Simulation summary

Q: What does MACE-MPA-0 (machine-learned potential) give for NiCuDyGe2 in I-4m2, tetragonal (-1.5% uniaxial strain along [100])?
A: The cell volume per atom is 16.4 Å³ per atom.

Q: What does HSE06 give for AlZr3N in Cmcm, orthorhombic?
A: The cell volume per atom is 17.3 Å³ per atom.

Q: What does PET-MAD-S 1.6 (machine-learned potential) give for magnesium orthogermanate in I-42d, tetragonal (+1.5% biaxial strain in the (001) plane)?
A: The cell volume per atom is 12.3 Å³ per atom.
As measured, unstrained Mg2GeO4 (Fd-3m) has a volume of 10.01 Å³/atom (diffraction).

Q: What does LDA give for xenon in P6_3/mmc, hexagonal?
A: The cell volume per atom is 50.1 Å³ per atom.

Task: estimate the r2SCAN result for MnP-type PdSi in Pnma (at 3 GPa).
Answer: cell volume per atom 14.5 Å³ per atom
Experimentally, PdSi (Pnma) at ambient pressure has a volume of 14.65 Å³/atom (diffraction).

Task: estimate the PBEsol result for HfIn2MgO6 in R-3, rhombohedral.
Answer: cell volume per atom 12.4 Å³ per atom

Q: What does SevenNet-l3i5 (machine-learned potential) give for LaAuCuGa2 in P4/nmm (+1% biaxial strain in the (001) plane)?
A: The cell volume per atom is 20.1 Å³ per atom.

Task: estimate the SOGGA11 result for Pt2Co3 in P-3m1, trigonal (+1.5% biaxial strain in the (0001) plane).
Answer: cell volume per atom 13.5 Å³ per atom

Task: estimate the MACE-MPA-0 (machine-learned potential) result for Au3Y2Si in Pmm2, orthorhombic.
Answer: cell volume per atom 21.3 Å³ per atom

Task: estimate the PET-OMAD-S (machine-learned potential) result for Lu4AsTe3 in Cmmm, orthorhombic (at 0.5 GPa).
Answer: cell volume per atom 25.9 Å³ per atom

Task: estimate the PET-OMat-S (machine-learned potential) result for RuSr3O6 in C2/m, monoclinic.
Answer: cell volume per atom 15.0 Å³ per atom

Task: estimate the MACE-MPA-0 (machine-learned potential) result for ZnIr2Hf2 in P4/mbm, tetragonal.
Answer: cell volume per atom 18.0 Å³ per atom